Computed values

formula & space group & case & theory & remark & result & observed \\
\hline
MgTa2O6 & P42/mnm & -3% biaxial strain in the (001) plane & r²SCAN & - & hole mass (harmonic mean over directions) 1.759 m_e; energy relative to the unstrained cell 23.88 meV/atom; mean in-plane stress, positive in tension -11.51 GPa & - \\
B2 magnesium monoxide & - & at a pressure of 4 GPa & optB88-vdW & - & volume 9 Å³ per atom & MgO (Fm-3m) at ambient pressure: volume 9.35 Å³/atom (300 K, diffraction) \\
FeNi4Cu2 & C2/m & - & r²SCAN & - & longitudinal speed of sound in a polycrystal 5.728 km/s; transverse speed of sound in a polycrystal 2.915 km/s; elastic Debye temperature 438.0 K & - \\
C$_{32}$H$_{34}$N$_{2}$O$_{2}$S$_{2}$ & P$\bar{1}$, No. 2 & at a pressure of 4.5 GPa & HSE06+D3(BJ) & doubtful & hole mass (harmonic mean over directions) 4.742 m_e & - \\
Hf$_{2}$Te$_{3}$SeCl$_{4}$ & Cm, No. 8 & - & rev-vdW-DF2 & - & volume 27 Å³ per atom & - \\
AuGaSeTe & R3m & on the lattice of TlGaSeTe & rVV10 & - & mean distance to the nearest neighbour 2.589 Å; mean distance from the Au site to its 4 nearest neighbours 2.594 Å & - \\
SbB$_{2}$NAs$_{2}$ & Imm2, No. 44 & at a pressure of 3 GPa & r²SCAN+D3(BJ) & - & density of states within about 0.2 eV of the Fermi level 0.218 states/eV per atom & - \\
C$_{8}$H$_{9}$ClN$_{2}$O$_{3}$ & P$\bar{1}$, No. 2 & - & r²SCAN+D4 & - & energy of formation -0.4 eV per atom & - \\
Al6W5Ru & Immm & - & PET-OMat-S (machine-learned potential) & - & bulk modulus 180 GPa & - \\
AgBi2PSe2 & I-4m2 & - & r²SCAN & - & density of states within about 0.2 eV of the Fermi level 0.236 states/eV per atom & - \\
trimanganese silicide (Mn$_{3}$Si) & Pm$\bar{3}$n, No. 223 & - & OFR2 & doubtful & density of states within about 0.2 eV of the Fermi level 1.297 states/eV per atom & - \\
Ag$_{2}$SnSbTe$_{4}$ & P2/m, No. 10 & - & r²SCAN & - & energy of formation -0.2 eV per atom & - \\